First-principles data

Compound; Space group; System; Functional; Remark; Result; measured
cuprite (Cu2O); -; +4.5% shear strain between [001] and [110]; PET-OMat-S (machine-learned potential); without LO-TO splitting; highest Γ-point phonon frequency 636 1/cm; unstrained Cu2O (cuprite, Pn-3m): highest zone-centre phonon = 605 cm⁻¹ (single crystal, infrared reflectance with Kramers-Kronig transformation)
AlIn3N2As2; Pm; -; DFT (PBEsol); -; "calculated density 6.034 g/cm^3; average nearest-neighbour interatomic distance 2.186 Å; a 5.172 Å; unit cell dimension b 3.652 Å; lattice parameter c 8.004 Å; β (conventional cell) 91.26 deg"; -
melilite-type Ba2MgGe2O7; -; -; PBE0@PBE; -; theoretical VBM–CBM gap 6.27 eV; -
Zn5Ga; P-6m2; -4.5% uniaxial strain along [1-100]; WC; doubtful: the k-mesh, or the interpolation on it, may be too coarse; D(E) averaged from about 0.2 eV below to about 0.2 eV above EF 0.251 states/eV per atom; -